Computed values

In2GaAs2Sb (space group Imm2), (100) surface, 8.6 Å film
functional: DFT-PBEsol
conduction band minimum below the vacuum level: 3.9 eV

ordered MoS0.5Se1.5 (space group Pmn21, no. 31), As on the Se site (As(Se)) (site 1 of 3), 1 of 12 replaced
functional: PBE+D3(BJ)
a-axis length: 3.253 angstrom
cell parameter along the b axis: 5.632 angstrom
unit-cell edge length c: 12.33 angstrom
average distance from the dopant site to its 3 nearest neighbors: 2.523 angstrom
relative change in mean atomic volume: -1.283 %

ordered In0.25Ga0.5Al0.25Sb (space group Ima2, no. 46)
functional: DFT (LDA)
theoretical density: 5.413 g/cc
mean nearest-neighbour distance: 2.657 angstrom
a-axis length: 8.739 angstrom
cell parameter along the b axis: 8.743 angstrom
unit-cell edge length c: 12.34 angstrom
average distance between Ga and its 4 nearest neighbours: 2.643 angstrom

ordered Hf0.5Ti0.5Si (space group P21/m, no. 11)
functional: AM05
remark: doubtful: it includes the strain energy of another functional's geometry
formation enthalpy: -0.9 eV per atom

SeTeW (space group P63mc, no. 186), isolated sheet, 2-layer
functional: HSE06@PBE
remark: doubtful
conduction band minimum below the vacuum level: 4.2 eV

ordered Ga0.5Al0.5As (space group P1, no. 1), neutral Ga vacancy (V(Ga)) (site 3 of 3), 36-atom host supercell
functional: DFT-PBEsol
remark: doubtful
net spin magnetic moment per cell: 0.262 μB
largest on-site spin moment: 0.036 μB

cubic zirconium oxysulfide, (001) slab, film 11.5 angstroms in thickness
functional: DFT-PBE
computed E_g^dir: 1.978 eV

B2K3Nb2O12Ta (space group Amm2, no. 38)
functional: DFT-PBEsol
volume per atom: 13 A^3/atom

GaS (gallium(II) sulfide) (space group R-3m, no. 166), neutral Ga vacancy (V(Ga)), biaxially strained by +2.4% in the (0001) plane, cell of 64 atoms
functional: PBE+D3(BJ)
computed largest energy gap near the Fermi level: 0.929 eV
computed highest occupied to lowest unoccupied eigenvalue gap: 0.000 eV
expt.: GaS (3-layer polytype, R-3m): band gap = 2.55 eV (film, room-temperature photoluminescence)

CuGaGe2O6 (space group R3, no. 146), In on the Ge site (In(Ge)) (site 1 of 2), 1 of 8 replaced
functional: DFT (LDA)
density of states N(E) averaged over approximately E_F ± 0.4 eV: 0.182 states/eV per atom

α-Ga2O3 (space group R-3c)
functional: PBE+D3
computed electronic band gap: 2.8 eV
expt.: band gap = 5.1 eV (α, corundum)

O10Ti5V (space group Amm2, no. 38)
functional: DFT-PBEsol
formation enthalpy: -2.9 eV per atom

Ga3Pt5 (space group Cmmm, no. 65), neutral Pt vacancy (V(Pt)) (next to 6 Ga and 6 Pt), 32-atom simulation cell, Ga-rich chemical potentials
functional: DFT-PBEsol
ΔE_f: 0.4 eV

KSbP2S7 (space group C2)
functional: HSE06@PBE
computed largest energy gap near the Fermi level: 2.969 eV
computed highest occupied to lowest unoccupied eigenvalue gap: 2.969 eV

N8Si3Zr3 (space group Pm, no. 6)
functional: DFT-PBEsol
highest Γ-point phonon frequency of the simulation cell: 992.9 cm-1

orthorhombic MgGeN2 (space group Pna21), (100) surface, 11.0 Å film
functional: DFT-PBEsol
VBM depth below vacuum: 4.9 eV